Computed values

Zr4MgSn [I422], on the lattice of Zr4AlSn | DFT-r2SCAN | ρ(300 K) 75 uOhm cm
Hf2InN [#194] | DFT-PBEsol | ρ(300 K) 23 uOhm cm
ZrHf2Ru [#99] | DFT-PBEsol | ρ(300 K) 32 uOhm cm
NiCu2Al3 [Cmmm] | DFT-PBEsol | ρ(300 K) 7 uOhm cm
Cu3Sn [I4/mmm], on the lattice of Cu3Ge | DFT-PBEsol | ρ(300 K) 3 uOhm cm; vs measured: unstrained Cu3Sn (phase not stated): resistivity 8.9 μΩ cm
Pt3Zn [#187] | DFT-r2SCAN | ρ(300 K) 10 uOhm cm
Ta [Im-3m], +2.25% shear strain between [110] and [001] | DFT-PBEsol | ρ(300 K) 13 uOhm cm; vs measured: unstrained Ta (Im-3m): resistivity 13.1 μΩ cm (polycrystal, 293 K, handbook value)
Ba2Au2Zn [Immm] | DFT-r2SCAN | ρ(300 K) 46 uOhm cm
Ti3MoCo2 [#42] | DFT-PBEsol (remark: doubtful) | ρ(300 K) 160 uOhm cm
LaZnGa2 [#166] | DFT-r2SCAN | ρ(300 K) 28 uOhm cm
PtPdIn [#12] | DFT-r2SCAN | ρ(300 K) 8 uOhm cm
TaAu3 [#194] | DFT-PBEsol | ρ(300 K) 64 uOhm cm
WMoC2 [#174] | DFT-r2SCAN | ρ(300 K) 23 uOhm cm
La2PdSi [#38] | DFT-PBEsol (remark: doubtful) | ρ(300 K) 202 uOhm cm
TaTiWSi6 [#42] | DFT-r2SCAN | ρ(300 K) 22 uOhm cm
Sc4Ir2Au [#166] | DFT-PBEsol | ρ(300 K) 18 uOhm cm
MoAgNi2 [#25], on the lattice of MoRuNi2 | DFT-PBEsol | ρ(300 K) 51 uOhm cm
ZrNbSi [Ima2], on the lattice of ZrWSi | DFT-r2SCAN | ρ(300 K) 25 uOhm cm
Ru2IrNi2Al5 [#99], -1.5% uniaxial strain along [100] | DFT-PBEsol | ρ(300 K) 12 uOhm cm
TiRh2Zn [Fm-3m] | DFT-PBEsol | ρ(300 K) 13 uOhm cm
ScTiPtGa [#99] | DFT-PBEsol | ρ(300 K) 42 uOhm cm
VRh2Pt [#123] | DFT-r2SCAN | ρ(300 K) 19 uOhm cm
Mg6CdZn [#139] | DFT-PBEsol | ρ(300 K) 5 uOhm cm
BaMg2Zn2 [#139] | DFT-PBEsol | ρ(300 K) 24 uOhm cm